We ran DFT-r2SCAN on CeSc8Ge2S8 (#10) and found that its average volume per atom is 20 Å^3/atom.
When CoNiBeSi (#129) is calculated with DFT-r2SCAN, the average volume per atom is 10 Å^3/atom.
When Ca3Y4S8 (C2/m) is calculated with DFT-r2SCAN, the average volume per atom is 23 Å^3/atom.
We ran DFT-HSE06 on Sb2O5 (antimonic oxide) (#4) and found that its average volume per atom is 13 Å^3/atom. Measurements on Sb2O5 (C2/c) find a volume of 11.37 Å³/atom (diffraction).
When Y3Pa3Ge2Si9 (#25) is calculated with DFT-r2SCAN, the average volume per atom is 20 Å^3/atom.
When Ti4WB2HTe (#140) is calculated with DFT-r2SCAN, the average volume per atom is 13 Å^3/atom.
When Hf9ZrInGa3C6Sb (#156) is calculated with DFT-r2SCAN, the average volume per atom is 16 Å^3/atom.
When CeTh3C4 (P4/mmm) is calculated with r²SCAN+rVV10, the average volume per atom is 19 Å^3/atom.
We ran r²SCAN+U on monoclinic wolframite-type CuWO4 (P2/c) and found that its average volume per atom is 11 Å^3/atom. Experimentally, CuWO4 (P-1) has a volume of 11.10 Å³/atom (diffraction).
When HoWO4Br (#2) is calculated with DFT-r2SCAN, the average volume per atom is 18 Å^3/atom.
We ran r²SCAN+U on YCu3O6 (I41/a) and found that its average volume per atom is 11 Å^3/atom.
We ran DFT-r2SCAN on Ta6V2Os8Ir8Zn8H (#1) (non-spin-polarized) and found that its average volume per atom is 14 Å^3/atom.
We ran DFT-r2SCAN on LaAlSi (I41md) and found that its average volume per atom is 23 Å^3/atom.
We ran DFT-r2SCAN on Sc16HfSi15O56 (#166) and found that its average volume per atom is 9 Å^3/atom.
When W3SeS5 (#12) is calculated with HSE06+D3, the average volume per atom is 17 Å^3/atom.
We ran r²SCAN+rVV10 on BaPbSnTeSe2 (#156) and found that its average volume per atom is 32 Å^3/atom.